Simulation summary

Within PET-OMAD-S (machine-learned potential), Zr5C2N3 (space group R-3m) is found to have an E<sub>form</sub> of -1.61 eV atom⁻¹.

Within AM05, ordered Zr<sub>0.5</sub>Ti<sub>0.5</sub>Re<sub>2</sub> (space group P6<sub>3</sub>mc, No. 186) (remark: doubtful: it includes the strain energy of another functional's geometry) is found to have an E<sub>form</sub> of -0.25 eV atom⁻¹.

A freestanding sheet of ordered GeSe<sub>0.5</sub>Te<sub>0.5</sub> (space group P2<sub>1</sub>/m, No. 11) (1L) was studied in GGA-PBEsol (remark: doubtful: it includes the strain energy of another functional's geometry), where its E<sub>form</sub> equals -0.06 eV atom⁻¹.

As2 Be2 Ca1 (space group P-3m1, No. 164) was studied in PET-OMat-S+D3(BJ) (machine-learned potential), where its E<sub>form</sub> equals -0.61 eV atom⁻¹.

Ge2BiSbTeSe4 (space group Cm) was studied in PBE+rVV10L (remark: doubtful: it includes the strain energy of another functional's geometry), where its E<sub>form</sub> equals -0.22 eV atom⁻¹.

Within PET-OMat-S (machine-learned potential), MnP-type WP (space group Pnma) is found to have an E<sub>form</sub> of -0.36 eV atom⁻¹.

W4S5SeTe2 (space group Cm) was studied in vdW-DF-cx (remark: doubtful: it includes the strain energy of another functional's geometry), where its E<sub>form</sub> equals -0.72 eV atom⁻¹.

alpha-YAl<sub>3</sub> was studied in PET-MAD-S 1.6 (machine-learned potential), where its E<sub>form</sub> equals -0.47 eV atom⁻¹. Measurements on it find a formation enthalpy of -186 kJ/mol (give or take 0.019, at 298 K, by high-temperature Calvet calorimetry).